compound & symmetry & case & measured & method & remark & result \\
\hline
MgO$_4$Zn$_3$ & P3m1, no. 156 & biaxial ε$_∥$ = -2%, (0001) plane & - & GGA-PBEsol & - & hole mass (harmonic mean over directions) 0.639 m_e; energy relative to the unstrained cell 6.669 meV/atom; mean in-plane stress, positive in tension -4.423 GPa \\
As$_3$Mg$_6$P & R$\bar{3}$m, no. 166 & - & - & PET-MAD-S 1.6 (machine-learned potential) & without LO-TO splitting & highest zone-center phonon frequency 374 cm⁻¹ \\
WCrO6 & P21/m & - & - & rev-vdW-DF2 & - & mean electron effective mass 1.16 electron masses \\
Li$_2$O$_3$Se & Cc, no. 9 & - & Li2O3Se (phase not stated): formation enthalpy -1031.8 kJ/mol (298 K, solution calorimetry) & MACE-MPA-0 (machine-learned potential) & - & formation energy -1.66 eV per atom \\
spinel cadmium indate & - & biaxial ε$_∥$ = -1%, (110) plane & - & GLLB-SC & - & calculated band gap 2.63 eV \\
In2Ga2S2TeSe & P3m1 & - & - & PBE+D3(BJ) & - & energy relative to the P31m order 3.803 meV/atom \\
MoS$_8$W$_3$ & P$\bar{6}$m2, no. 187 & under 4 GPa & - & PBE+D3(BJ) & - & change in volume -5.653 % \\
S$_3$Se$_5$W$_4$ & Cm, no. 8 & -3% axial strain in the [010] direction & - & PET-OMat-S+D3(BJ) (machine-learned potential) & - & energy relative to the unstrained cell 11.23 meV/atom; uniaxial stress, positive in tension -6.503 GPa \\
SSeSn & P6$_3$mc, no. 186 & biaxial ε$_∥$ = -0.8%, (0001) plane & - & B3PW91 & - & calculated smallest direct gap 2.020 eV \\
MoN$_2$V & P4/mmm, no. 123 & under 3 GPa & - & GGA-PBEsol & doubtful & mean Fermi velocity 3.969 10⁵ m/s; largest spin moment on one atom 0.405 μB \\
CaIrO3-type gallium(III) oxide & Cmcm, no. 63 & - & Ga2O3 (β, monoclinic, C2/m): smallest direct gap 4.76 eV & GGA-PBEsol & - & calculated smallest direct gap 1.488 eV \\
FeMnNiPt & Pmmm, no. 47 & +1.5% axial strain in the [100] direction & - & GGA-PBE & - & net magnetic moment 1.77 μB per atom \\
Co$_3$In$_2$Te$_2$ & R$\bar{3}$m, no. 166 & magnetic moments reversed on every other (0001) plane & - & GGA-PBEsol & - & volume 18.1 Å³ per atom \\
Sb$_3$ScSe$_4$Te$_2$ & R3m, no. 160 & - & - & MACE-MPA-0+D3(BJ) (machine-learned potential) & - & lowest optical phonon at the zone centre (negative if imaginary) 20.27 cm⁻¹ \\
GeSnSTe & R3m & - & - & GGA-PBE & - & hole mass (harmonic mean over directions) 0.170 m_e \\
Co$_2$Ni$_3$Si$_{10}$ & I4/mmm, no. 139 & - & - & PET-OMat-S (machine-learned potential) & - & volume 13.0 Å³ per atom \\
Sc2In2AlGaN6 & Cm & - & - & GGA-PBE & - & volume 13.8 Å³ per atom \\
Ag$_3$AsLi$_3$P & P3m1, no. 156 & uniaxial [0001] strain of +1%, laterally clamped & - & GGA-PBEsol & - & mean distance to the nearest neighbour 2.583 Å; shortest distance from Ag to its first shell of neighbours 2.536 Å; longest distance from Ag to its first shell of neighbours 2.954 Å \\
CCa$_2$PY & P4/mmm, no. 123 & - & - & r²SCAN & - & density 3.153 g/cm³; mean distance to the nearest neighbour 2.606 Å; lattice constant a 4.821 Å; lattice constant c 4.805 Å; mean distance from the Ca site to its 2 nearest neighbours 2.411 Å \\
Ag$_3$Fe$_3$Ga$_2$ & Pmmm, no. 47 & - & - & MACE-MPA-0 (machine-learned potential) & without LO-TO splitting & highest zone-center phonon frequency 223 cm⁻¹ \\
CuFeIr$_4$Se$_8$ & F$\bar{4}$3m, no. 216 & - & - & DFT-LDA & not the ground state & net magnetic moment 0.28 μB per atom \\
CuIn$_5$S$_4$Se$_4$ & Cmm2, no. 35 & -3% axial strain in the [010] direction & - & GGA-PBE & - & volume 27.0 Å³ per atom \\
HfCo5NiGe6 & Cmm2 & - & - & GGA-PBEsol & - & lattice constant a 5.004 Å; lattice constant b 8.606 Å; lattice constant c 7.704 Å; density 9.687 g/cm³; mean distance to the nearest neighbour 2.425 Å; shortest distance from Ge to its first shell of neighbours 2.388 Å \\
AsBrNb & P3m1, no. 156 & lattice fixed to that of NbPBr & - & PBE+D3(BJ) & - & density of states within about 0.2 eV of the Fermi level 0.667 states/eV per atom \\
L12 MnPt$_3$ & - & - & volume 14.80 Å³/atom (diffraction) & r²SCAN & - & volume 15.0 Å³ per atom \\
AlN$_7$Sc$_6$ & Immm, no. 71 & - & - & GGA-PBE & - & calculated smallest direct gap 0.469 eV \\
Cd2ZnS2Se & P3m1 & +6.75% shear strain between [0001] and [1-100] & - & WC & - & calculated band gap 0.44 eV \\
baddeleyite titania & - & - & volume 8.68 Å³/atom (diffraction) & GGA-PBE & - & volume 10.0 Å³ per atom \\
BiInSe$_3$ & - & isolated sheet & - & GGA-PBEsol & - & lattice constant a 4.025 Å; mean distance to the nearest neighbour 2.779 Å; height between the outermost atoms 6.650 Å; shortest distance from Se to its first shell of neighbours 2.662 Å; longest distance from Se to its first shell of neighbours 3.045 Å \\
B$_2$LiNaO$_4$ & I$\bar{4}$, no. 82 & - & - & GGA-PBE & - & lattice constant a 4.476 Å; lattice constant c 19.45 Å; density 2.953 g/cm³; mean distance to the nearest neighbour 1.656 Å; shortest distance from Na to its first shell of neighbours 2.185 Å; longest distance from Na to its first shell of neighbours 2.211 Å \\
RuRhAl & Pmmm & - & - & SevenNet-0 (machine-learned potential) & - & formation energy 0.08 eV per atom \\
F$_8$Li$_4$V & P2, no. 3 & - & - & PBE+U & - & lattice constant a 5.102 Å; lattice constant b 6.183 Å; lattice constant c 5.201 Å; β of the conventional cell 109.4 ° \\